Computed values

Formula & Space group & System & Method & Remark & Result & experiment \\
\hline
beta-Mn2V2O7 & C2/m & - & DFT-HSE06 & - & theoretical band gap 2.63 eV & band gap = 1.75 eV (beta, monoclinic thortveitite-like, powder, UV-vis diffuse reflectance) \\
Cs$_2$ReF$_2$I$_4$ & I4/mmm & - & PET-OMat-S (machine-learned potential) & without LO-TO splitting & top optical phonon 512 cm-1 & - \\
L12 UPb$_3$ & - & - & DFT-HSE06 & not the ground state; doubtful: the cell isn't fully relaxed & net moment 0.75 μB/atom & - \\
Pd4Ag2ZnCd & P4/mmm & - & PET-MAD-S 1.6 (machine-learned potential) & - & volume 15.8 Å³/atom & - \\
C$_{46}$H$_{26}$Br$_6$N$_8$O$_{12}$ & P$\bar{1}$ & 1 GPa & rVV10 & - & lattice constant a 9.887 Å; lattice constant b 9.716 Å; lattice constant c 11.92 Å; density 2.161 g/cm³; mean distance to the nearest neighbour 1.223 Å; shortest distance from N to its first shell of neighbours 1.067 Å & - \\
CaIrInSn & Cmc21 & at 2 GPa & DFT-HSE06 & - & volume 21.7 Å³/atom & - \\
Ce$_2$RhCuGe$_4$ & Amm2 & - & DFT-PBEsol & - & density 8.108 g/cm³; mean distance to the nearest neighbour 2.569 Å; lattice constant a 4.263 Å; lattice constant b 4.211 Å; lattice constant c 16.82 Å; mean distance from the Ce site to its 15 nearest neighbours 3.240 Å & - \\
BaCuGa$_2$ & Cmcm & - & DFT-HSE06 & - & volume 23.3 Å³/atom & - \\